compound, space group, system, functional, remark, result, experiment
hexagonal Sc3AgAl3Ge2 (scandium silver aluminum germanide), P-62m, -, r2SCAN, -, ρ 4.819 g/cm3; nearest-neighbor distance averaged over all atoms 2.679 angstrom; a-axis lattice constant 6.757 angstrom; lattice constant c 4.086 angstrom; mean bond length between the Ag site and its 9 nearest neighbours 2.693 angstrom, -
orthorhombic V-W-Os compound V4WOs, Cmmm, -, PET-OMat-S (machine-learned potential), -, ΔHf -0.3 eV per atom, -
tetragonal NaMgSb (sodium magnesium antimonide), P4/nmm, -, mBEEF, -, ΔHf -0.6 eV per atom, -
tetragonal Mg-W-Rh compound MgWRh2, P4/mmm, -, r2SCAN, -, a-axis lattice constant 2.874 angstrom; lattice constant c 7.150 angstrom; ρ 11.64 g/cm3; nearest-neighbor distance averaged over all atoms 2.694 angstrom; shortest center-to-vertex distance in the W coordination polyhedron 2.682 angstrom; largest W–ligand distance in the first coordination shell 2.874 angstrom, -
trigonal NaInTiF6 (sodium indium titanium fluoride), P312, -, PBEsol, without LO-TO splitting, maximum zone-center phonon frequency (no LO-TO splitting) 569 cm-1, -
Zr2Ni2Sn, Cmmm, -, HSE06, -, frequency of the lowest Γ-point optical mode (negative values denote imaginary frequencies) 91.69 cm-1, -
tetragonal Be2ZnHgS4 (beryllium zinc mercury sulfide), P-42m, -0.5% biaxial strain in the (001) plane, r2SCAN, -, frequency of the lowest Γ-point optical mode (negative values denote imaginary frequencies) 68.08 cm-1; ε∞ (isotropic average) 5.918; long-wavelength index of refraction (isotropic average) 2.433; optical birefringence (extraordinary minus ordinary) 0.075, -
trigonal Co-Ni-Mn compound CoNi3Mn2, P3m1, -, PBEsol, -, frequency of the lowest Γ-point optical mode (negative values denote imaginary frequencies) 82.72 cm-1, -
rhombohedral Cd4ZnSe2Te3, R3m, -, HSE06, -, calculated band gap 1.0 eV, -
chalcopyrite CuBSe2, I-42d, "+1.5% biaxial strain in the (001) plane, other dimensions held", HSE06, -, calculated minimum direct energy gap 2.428 eV, -
Ba2NF, R-3m, +2.4% biaxial strain in the (0001) plane, PET-MAD-S 1.6 (machine-learned potential), -, volume 24 Å³/atom, -
tetragonal SnCd2Hg2Se5 (tin cadmium mercury selenide), I-4m2, -, PBEsol, -, ΔHf -0.3 eV per atom, -
FeSi-type RuSi, -, -1% uniaxial strain along [110], PBEsol, -, volume 13 Å³/atom, -
V3Ta2TiC6, P4mm, -, r2SCAN, -, calculated band gap 0.0 eV, -
hexagonal CsPbCO3F, P-6m2, +0.5% biaxial strain in the (0001) plane, PET-OMat-S (machine-learned potential), without LO-TO splitting, maximum zone-center phonon frequency (no LO-TO splitting) 1384 cm-1, unstrained CsPbCO3F (P-6m2): highest zone-centre phonon 1407 cm⁻¹ (vibrational spectroscopy)
Rh2In3, P-3m1, at 8 GPa, rMS-RPBEl, -, calculated band gap 0.0 eV, -